DFT results

Formula  Symmetry  System  Method  Remark  Result  experiment
BaMgAg  P4/nmm  -  DFT-r2SCAN  -  calculated electronic band gap 0.00 eV  -
Co5Mo3  P4/mmm  -  r2SCAN+SOC  not the ground state; doubtful  DOS within ~0.2 eV of EF 0.760 states/eV per atom  -
BaSrSeTe  R3m  -  DFT-PBEsol  -  hole eff. mass (directional harmonic avg.) 0.408 m_0  -
PTe  Cmcm  -  SCAN+rVV10  doubtful  average band velocity magnitude at EF 10.73 10⁵ m/s  -
Fe5Si  P-3m1  +1% biaxial strain in the (0001) plane, other dimensions held  r2SCAN+rVV10  doubtful  elastic strain energy 2.724 meV atom⁻¹; mean in-plane stress (negative in compression) 3.930 GPa  -
Pb5Se6  C2/m  on the lattice of Sn5Se6  DFT-r2SCAN  -  DOS within ~0.4 eV of EF 0.490 states/eV per atom  -
Co4PtAl3  P4mm  -  MS1  -  magnetic moment per atom 0.71 μ_B/atom  -
Rb2Sc2Bi2S  I4/mmm  -  DFT-r2SCAN  -  a-axis lattice constant 4.989 Å; cell length c 18.79 Å; D_calc 5.049 g/cm³; average nearest-neighbor distance ⟨dNN⟩ 2.940 Å  -
CuZnGa2  Cmcm  -1% biaxial strain in the (010) plane  MS0  -  DOS within ~0.2 eV of EF 0.235 states/eV per atom  -
Ti3Co7  C2/m  -  MACE-MPA-0 (machine-learned potential)  -  Voigt–Reuss–Hill shear modulus 65.46 GPa; isotropic Young's modulus in the Voigt–Reuss–Hill (VRH) scheme 175.8 GPa; νH 0.343; longitudinal sound speed in the polycrystalline material 5.963 km s⁻¹; shear sound speed (polycrystalline) 2.916 km s⁻¹; Debye temperature derived from elastic moduli 426.0 K  -
BaSi2  P4332  -  PET-OMAD-S (machine-learned potential)  -  cell volume per atom 24.8 Å3/atom  BaSi2 (P-3m1): volume 25.20 Å³/atom (diffraction)
ordered Cs0.5Na0.5Br  P4/nmm  +1.5% biaxial strain in the (001) plane, other dimensions held  DFT-HSE06  doubtful  hole eff. mass (directional harmonic avg.) 1.347 m_0  -